DFT results

Ca7Cu8MgN8 in I-4m2, tetragonal by r²SCAN => volume per atom 14.8 Å³ per atom
CuAuBe4 in F-43m, cubic by r²SCAN => volume per atom 9.8 Å³ per atom
AcAl2 in Fd-3m, cubic by r²SCAN => volume per atom 24.4 Å³ per atom
NiAu8 in I4/mmm, tetragonal by revTPSS => volume per atom 16.3 Å³ per atom
B6O in R-3m, rhombohedral by r²SCAN => volume per atom 7.3 Å³ per atom [experiment: volume 7.37 Å³/atom (diffraction)]
Er3Ru2Ge3 in Cmcm, orthorhombic by r²SCAN => volume per atom 19.5 Å³ per atom
AgNiCo4S8 in F-43m by r²SCAN => volume per atom 15.6 Å³ per atom
MgPdTeO6 in P42nm, tetragonal by r²SCAN => volume per atom 10.8 Å³ per atom
CdPtO2(OH)2 in C2/c, monoclinic by r2SCAN+rVV10 => volume per atom 10.6 Å³ per atom
RbNaAgSbSe4 in I-4, tetragonal by r2SCAN+rVV10 => volume per atom 29.9 Å³ per atom
ordered CsGa0.5Al0.5Se2 in C2, monoclinic by r²SCAN => volume per atom 34.9 Å³ per atom
CsBe3Si5P9 in P2221 by r2SCAN+rVV10 => volume per atom 18.6 Å³ per atom
CsInSe in Cmcm, orthorhombic by r²SCAN => volume per atom 36.7 Å³ per atom
CaMgBiI in P3m1, trigonal by r2SCAN+rVV10 => volume per atom 34.8 Å³ per atom
HoPSe4 in P-1, triclinic by r2SCAN+rVV10 => volume per atom 26.7 Å³ per atom
Ta2MoBAs in Cmcm, orthorhombic by r2SCAN+rVV10 => volume per atom 14.6 Å³ per atom
HfTiN2 in P4/mmm by r²SCAN => volume per atom 10.7 Å³ per atom
Sr4ON in P2/m, monoclinic by r²SCAN => volume per atom 28.1 Å³ per atom
V9Mn8Fe2 in I4/mmm, tetragonal by r²SCAN => volume per atom 13.0 Å³ per atom
CaNiGe3 in I4mm, tetragonal by r²SCAN => volume per atom 18.1 Å³ per atom
SrLaCo2N2 in P42/nnm, tetragonal by r²SCAN => volume per atom 16.6 Å³ per atom
BaTbCuSeS2 in Pnma, orthorhombic by HSE => volume per atom 24.1 Å³ per atom
RbKBeSiSe4 in F222 by r2SCAN+rVV10 => volume per atom 27.6 Å³ per atom
NaSb4I12Br7Cl24 in P1, triclinic by rev-vdW-DF2 => volume per atom 33.1 Å³ per atom
Na2S2O7 in P-1, triclinic by r²SCAN => volume per atom 12.5 Å³ per atom
Heusler ScCu2Ga in Fm-3m by r²SCAN => volume per atom 14.4 Å³ per atom [experiment: volume 14.59 Å³/atom (diffraction)]
Cu2O in C2/m, monoclinic by r2SCAN+U+rVV10 => volume per atom 12.7 Å³ per atom [experiment: Cu2O (Pn-3m): volume 12.97 Å³/atom (diffraction)]
GeSeS in P42/nmc, tetragonal by r²SCAN => volume per atom 25.9 Å³ per atom
Tl2Hf5N4 in R-3m, rhombohedral by r²SCAN => volume per atom 14.9 Å³ per atom
CaMgCdP2 in P3m1, trigonal by r²SCAN => volume per atom 21.9 Å³ per atom
Mn5Ir4B24 in P2/m, monoclinic by r²SCAN => volume per atom 8.1 Å³ per atom
Cu21W11Se2S42 in C2, monoclinic by r²SCAN => volume per atom 22.6 Å³ per atom